According to PBE+U, HT-lithium cobalt oxide (remark: without LO-TO splitting) has a top zone-centre optical mode of 589 cm-1. Experimentally, it has a highest zone-centre phonon of 595 cm⁻¹ (rhombohedral layered, Raman spectroscopy).

According to r²SCAN, L12 Ir₃Pa (remark: without LO-TO splitting) has a top zone-centre optical mode of 166 cm-1.

At the GGA-PBEsol level, ordered Ga₀.₇₅Al₀.₂₅P [No. 38] ((001) in-plane biaxial strain of +1.5%) (remark: without LO-TO splitting) shows a top zone-centre optical mode of 432 cm-1.

At the PET-MAD-S 1.6 (machine-learned potential) level, V3Ir [Pm-3n] (on the lattice of Ti3Ir) (remark: without LO-TO splitting) shows a top zone-centre optical mode of 228 cm-1.